| compound | symmetry | system | method | result | measured |
|---|---|---|---|---|---|
| ScIn₃ | Pm-3m | with the lattice vectors of LaIn₃ | GGA-PBEsol | Poisson's ratio (Hill average) 0.330; longitudinal speed of sound in a polycrystal 2.545 km/s; transverse speed of sound in a polycrystal 1.282 km/s; elastic Debye temperature 144.4 K | - |
| elpasolite Cs₂NaYCl₆ | - | - | GGA-PBE | Poisson's ratio (Hill average) 0.268; longitudinal speed of sound in a polycrystal 3.194 km/s; transverse speed of sound in a polycrystal 1.798 km/s; elastic Debye temperature 187.0 K | - |
| cubic SrTiO3 | Pm-3m | - | r²SCAN | Poisson's ratio (Hill average) 0.234; longitudinal speed of sound in a polycrystal 8.304 km/s; transverse speed of sound in a polycrystal 4.896 km/s; elastic Debye temperature 705.8 K | Poisson's ratio = 0.237, longitudinal speed of sound = 8.03 km/s (perovskite structure, polycrystal), transverse speed of sound = 4.78 km/s (perovskite structure, polycrystal), Debye temperature = 490 K |
| half-Heusler ScNiSb | - | - | LDA | Poisson's ratio (Hill average) 0.250; longitudinal speed of sound in a polycrystal 5.809 km/s; transverse speed of sound in a polycrystal 3.352 km/s; elastic Debye temperature 424.6 K | - |
| NaCl-type SrSe | - | - | GGA-PBEsol | Poisson's ratio (Hill average) 0.238; longitudinal speed of sound in a polycrystal 4.286 km/s; transverse speed of sound in a polycrystal 2.512 km/s; elastic Debye temperature 267.9 K | - |
| spinel-type Li₂MoO₄ | - | - | GGA-PBEsol | Poisson's ratio (Hill average) 0.273; longitudinal speed of sound in a polycrystal 5.617 km/s; transverse speed of sound in a polycrystal 3.139 km/s; elastic Debye temperature 474.0 K | - |
| cubic perovskite CsPbBr₃ | - | - | PBE+D3(BJ) | Poisson's ratio (Hill average) 0.306; longitudinal speed of sound in a polycrystal 2.692 km/s; transverse speed of sound in a polycrystal 1.424 km/s; elastic Debye temperature 136.0 K | - |
| zinc-blende ScN | - | - | GGA-PBEsol | Poisson's ratio (Hill average) 0.365; longitudinal speed of sound in a polycrystal 7.778 km/s; transverse speed of sound in a polycrystal 3.585 km/s; elastic Debye temperature 496.3 K | ScN (Fm-3m): Debye temperature = 721 K |
| AuCu3-type YIn₃ | Pm-3m | - | LDA | Poisson's ratio (Hill average) 0.302; longitudinal speed of sound in a polycrystal 3.816 km/s; transverse speed of sound in a polycrystal 2.032 km/s; elastic Debye temperature 237.7 K | - |
| spinel Sn₂SiN₄ | - | - | GGA-PBEsol | Poisson's ratio (Hill average) 0.226; Vickers hardness (empirical estimate) 22.00 GPa; longitudinal speed of sound in a polycrystal 7.847 km/s; transverse speed of sound in a polycrystal 4.668 km/s; elastic Debye temperature 683.5 K | - |
| Cs₃P | Fm-3m | under 2 GPa pressure | r²SCAN+SOC | Poisson's ratio (Hill average) 0.380 | - |
| zinc-blende GaN | F-43m | - | GGA-PBE | Poisson's ratio (Hill average) 0.248; Vickers hardness (empirical estimate) 15.59 GPa; longitudinal speed of sound in a polycrystal 7.225 km/s; transverse speed of sound in a polycrystal 4.181 km/s; elastic Debye temperature 607.5 K | Knoop hardness = 1830 kgf/mm² (zincblende); GaN (P63mc): Poisson's ratio = 0.18 (single crystal, 298 K), longitudinal speed of sound = 7.8 km/s (from the single-crystal elastic constants), transverse speed of sound = 4.444 km/s (single crystal, average of measured single-crystal elastic constants); GaN (wurtzite, P63mc): Debye temperature = 600 K |
| K2AgAlCl6 | Fm-3m | - | r²SCAN | Poisson's ratio (Hill average) 0.338; longitudinal speed of sound in a polycrystal 4.228 km/s; transverse speed of sound in a polycrystal 2.091 km/s; elastic Debye temperature 238.5 K | - |
| YPb₃ | Pm-3m | - | GGA-PBEsol | Poisson's ratio (Hill average) 0.395 | - |
| rock-salt ScP | Fm-3m | - | LDA | Poisson's ratio (Hill average) 0.236; longitudinal speed of sound in a polycrystal 7.565 km/s; transverse speed of sound in a polycrystal 4.445 km/s; elastic Debye temperature 563.9 K | - |
| MgCu2-type BaRh₂ | - | - | GGA-PBE | Poisson's ratio (Hill average) 0.351; longitudinal speed of sound in a polycrystal 3.949 km/s; transverse speed of sound in a polycrystal 1.892 km/s; elastic Debye temperature 228.7 K | Debye temperature = 178 K (calorimetric, T³ term of the low-temperature heat capacity) |
| antiperovskite Sr₃NP | Pm-3m | - | GGA-PBEsol | Poisson's ratio (Hill average) 0.186; longitudinal speed of sound in a polycrystal 5.221 km/s; transverse speed of sound in a polycrystal 3.242 km/s; elastic Debye temperature 362.8 K | - |
| BaAl₂ | Fd-3m | - | vdW-DF-cx | Poisson's ratio (Hill average) 0.209; longitudinal speed of sound in a polycrystal 4.595 km/s; transverse speed of sound in a polycrystal 2.786 km/s; elastic Debye temperature 313.7 K | - |
| cubic AlSb | - | - | rev-vdW-DF2 | Poisson's ratio (Hill average) 0.254; Vickers hardness (empirical estimate) 4.359 GPa; longitudinal speed of sound in a polycrystal 4.627 km/s; transverse speed of sound in a polycrystal 2.657 km/s; elastic Debye temperature 282.1 K | Poisson's ratio = 0.33 (zincblende), Knoop hardness = 4 GPa, longitudinal speed of sound = 4.91 km/s, transverse speed of sound = 2.84 km/s, Debye temperature = 292 K (zincblende, 300 K) |
| rock-salt BaTe | Fm-3m | - | rSCAN | Poisson's ratio (Hill average) 0.251; longitudinal speed of sound in a polycrystal 3.304 km/s; transverse speed of sound in a polycrystal 1.906 km/s; elastic Debye temperature 178.0 K | - |
| B2 LuAu | Pm-3m | - | vdW-DF-cx | Poisson's ratio (Hill average) 0.331; longitudinal speed of sound in a polycrystal 3.555 km/s; transverse speed of sound in a polycrystal 1.788 km/s; elastic Debye temperature 216.2 K | - |
| vacancy-ordered double perovskite Rb₂TiCl₆ | Fm-3m | - | BLYP | Poisson's ratio (Hill average) 0.293; longitudinal speed of sound in a polycrystal 2.745 km/s; transverse speed of sound in a polycrystal 1.486 km/s; elastic Debye temperature 156.4 K | - |
| cubic PbHfO₃ | - | - | LDA | Poisson's ratio (Hill average) 0.286; longitudinal speed of sound in a polycrystal 5.506 km/s; transverse speed of sound in a polycrystal 3.014 km/s; elastic Debye temperature 419.5 K | - |
| B2 ScAl | Pm-3m | - | LDA | Poisson's ratio (Hill average) 0.275 | - |
| Ca₆BiPbN₂ | Fm-3m | - | LDA | Poisson's ratio (Hill average) 0.190; longitudinal speed of sound in a polycrystal 4.872 km/s; transverse speed of sound in a polycrystal 3.014 km/s; elastic Debye temperature 352.2 K | - |
| CSiO₄ | F-43m | - | GGA-PBE | Poisson's ratio (Hill average) 0.328; longitudinal speed of sound in a polycrystal 11.31 km/s; transverse speed of sound in a polycrystal 5.722 km/s; elastic Debye temperature 800.7 K | - |
| half-Heusler ZrPdSn | - | - | optB88-vdW | Poisson's ratio (Hill average) 0.301; longitudinal speed of sound in a polycrystal 4.836 km/s; transverse speed of sound in a polycrystal 2.579 km/s; elastic Debye temperature 305.5 K | - |
| PbSrHf2O6 | Fm-3m | - | LDA | Poisson's ratio (Hill average) 0.271; longitudinal speed of sound in a polycrystal 5.979 km/s; transverse speed of sound in a polycrystal 3.349 km/s; elastic Debye temperature 466.1 K | - |
| NaCl-type SrTe | - | - | LDA | Poisson's ratio (Hill average) 0.252; longitudinal speed of sound in a polycrystal 3.707 km/s; transverse speed of sound in a polycrystal 2.134 km/s; elastic Debye temperature 215.8 K | - |
| PtCu₃ | Pm-3m | - | PW91 | Poisson's ratio (Hill average) 0.359; longitudinal speed of sound in a polycrystal 4.293 km/s; transverse speed of sound in a polycrystal 2.012 km/s; elastic Debye temperature 287.2 K | - |
| cubic Rb₂Se | - | - | GGA-PBEsol | Poisson's ratio (Hill average) 0.304; longitudinal speed of sound in a polycrystal 2.749 km/s; transverse speed of sound in a polycrystal 1.459 km/s; elastic Debye temperature 140.0 K | - |
| Sc₃SnC | Pm-3m | - | r²SCAN | Poisson's ratio (Hill average) 0.184; longitudinal speed of sound in a polycrystal 6.896 km/s; transverse speed of sound in a polycrystal 4.289 km/s; elastic Debye temperature 531.2 K | - |